{"formula": "triclinic Na2Ba2UO2S4", "sg": "P-1", "xc": "r²SCAN", "calculated band gap [eV]": 1.43}
{"formula": "tetragonal CeOSe", "sg": "P4/nmm", "xc": "PBEsol with Hubbard-I f levels", "calculated band gap in the Hubbard-I approximation (zero or set by a 4f level) [eV]": 0.0}
{"formula": "germanium containing 10^19.92 Ga atoms/cm³ and 10^20 Sn atoms/cm³ as grown in a 10^−6 bar hydrogen ambient at 900 °C", "xc": "VASP (PBEsol)", "remark": "an upper limit", "base-10 logarithm of the compensating charge per cubic centimeter": 12}
{"formula": "slab of palladium on rhodium on gold (111) subjected to +2 percent strain", "xc": "VASP (RPBE)", "εd [eV]": -1.68, "minimum energy change for swapping with a second-layer atom [eV]": -0.10, "upward shift of OH from the scaling line [eV]": -0.31, "ORR overpotential [V]": 1.29}
{"formula": "trigonal titanium(IV) sulfate", "sg": "P-3", "xc": "r2SCAN+D4", "magnetic moment per atom [μ_B/atom]": 0.00}
{"formula": "trigonal ZnGeP2S6(0001) surface", "sg": "P-31c", "xc": "HSE06, with the vacuum from r2SCAN", "HSE06 ionisation potential (IP) [eV]": 6.10, "EA (HSE06) [eV]": 3.56}
{"formula": "orthorhombic Li2TiTeO6", "sg": "Pnn2", "experiment": "band gap 3.67 eV", "xc": "HSE", "calculated minimum vertical gap between the valence and conduction bands [eV]": 4.23}
{"formula": "cubic K3WP3", "sg": "P213", "xc": "r2SCAN+rVV10", "enthalpy of formation [eV/atom]": -0.13}
{"formula": "RhIr2Te6", "sg": "P-1", "xc": "r²SCAN", "calculated band gap [eV]": 0.00}
{"formula": "monoclinic Na7Lu8CuS16", "sg": "Cm", "xc": "r²SCAN", "enthalpy of formation [eV/atom]": -2.02}
{"formula": "cubic Ra2PdAu(110) surface", "sg": "Fm-3m", "xc": "r²SCAN", "surface energy per unit area [J m-2]": 0.45}
{"formula": "orthorhombic lithium orthothiosilicate", "sg": "Pnma", "xc": "HSE", "calculated minimum vertical gap between the valence and conduction bands [eV]": 4.37}
{"formula": "beryllium-doped BAs with a dopant concentration of 10^18.85 cm⁻³, annealed at 700 °C after growth at 900 °C, an anion share of 0.5 and a hydrogen partial pressure of 10^−1 bar", "xc": "HSE06 (33% exact exchange in cubic BN) defect energies in mass action", "remark": "an upper limit", "base-10 logarithm of the compensating charge per cubic centimeter": 12}
{"formula": "orthorhombic Sc3Cu4Ge4", "sg": "Immm", "xc": "r²SCAN", "atomic volume [Å³/atom]": 15.7}
{"formula": "monoclinic Ba3PtN", "sg": "P21/c", "xc": "r2SCAN+rVV10", "crystallographic density Dx [g/cm^3]": 7.09, "E_compound − E_competing phases [meV per atom]": 56, "crystal binding energy relative to isolated atoms [eV/atom]": 4.19, "DOS at EF [per eV per atom]": 0.48}
{"formula": "trigonal BaNiTeO6", "sg": "P312", "xc": "r2SCAN+rVV10", "magnetic moment per atom [μ_B/atom]": 0.00}
{"formula": "trigonal Hf2N2Po", "sg": "P-3m1", "xc": "GGA-PBEsol", "atomic volume [Å³/atom]": 16.7}
{"formula": "orthorhombic MgZn2S3", "sg": "Cmc21", "xc": "HSE", "calculated minimum vertical gap between the valence and conduction bands [eV]": 3.88}
{"formula": "cubic K2LiYF6", "sg": "Fm-3m", "xc": "r²SCAN", "enthalpy of formation [eV/atom]": -3.59}
{"formula": "monoclinic TlTeF5", "sg": "P21/m", "xc": "DD-r2SCANH with spin-orbit coupling", "calculated band gap [eV]": 7.93}
{"formula": "rhombohedral perovskite BiAlO3", "xc": "r2SCAN+rVV10", "calculated band gap [eV]": 3.38}
{"formula": "trigonal CaAlSiH", "sg": "P3m1", "xc": "r2SCAN+rVV10", "atomic volume [Å³/atom]": 17.3}
{"formula": "trigonal CaBe2As2", "sg": "P-3m1", "xc": "DD-r2SCANH with spin-orbit coupling", "difference between the lowest direct and fundamental band gaps (E_dir − Eg) in DD-r2SCANH [eV]": 0.88}
{"formula": "monoclinic Rb2ScInO4", "sg": "P2/m", "case": "start: r²SCAN", "xc": "G0W0 from r2SCAN", "smallest direct quasiparticle gap from G0W0 on top of r2SCAN [eV]": 5.06, "G₀W₀/r²SCAN gap difference Eg(direct) − Eg(fundamental) [eV]": 0.15}
{"formula": "cubic MgZr6S8", "sg": "Fm-3m", "xc": "a learned potential, on a structure that the potential relaxed and DFT didn't", "MLIP-relaxed volume (no DFT relaxation) [Å³/atom]": 18.36, "energy of formation ΔEf from a machine-learned interatomic potential at the geometry optimized with that potential rather than DFT [eV/atom]": -1.643, "MLIP energy above competing phases (MLIP-relaxed structure, no DFT relaxation) [meV per atom]": 208}
{"formula": "HfO2: polar orthorhombic HfO2 with 3 Si and 1 H added, and 3 Hf removed, in charge state −1, structure 26fbf4", "xc": "Our DFT code (PBEsol)", "E − E_start [eV]": -1.27}
{"formula": "Ge: germanium with 2 C and 1 P added, and 4 Ge removed, in charge state +1, structure 4179a5", "xc": "Our DFT code (PBEsol)", "E − E_start [eV]": -0.12}
{"formula": "Ag on MgS-capped GaAs(110) (cap thickness: 3 atomic layers)", "xc": "GGA-PBEsol", "log₁₀ of the areal density of midgap states [per eV and cm²]": 12.52, "work of separation W_sep [J m-2]": 1.21}
{"formula": "tetragonal lead tungstate", "xc": "r²SCAN", "hole self-trapping energy [eV]": 0.21, "energy of the self-trapped hole level above the valence band maximum [eV]": 1.23}
{"formula": "CuAlTe2", "sg": "I-42d", "xc": "r2SCAN+rVV10", "magnetic moment per atom [μ_B/atom]": 0.00}
{"formula": "cubic Ba2Ir", "sg": "Fm-3m", "xc": "GGA-PBE", "enthalpy of formation [eV/atom]": -0.13}
{"formula": "orthorhombic K2AsF5", "sg": "Cmcm", "xc": "r²SCAN", "energy of the self-trapped hole level above the valence band maximum [eV]": 3.85, "hole self-trapping energy [eV]": 1.79}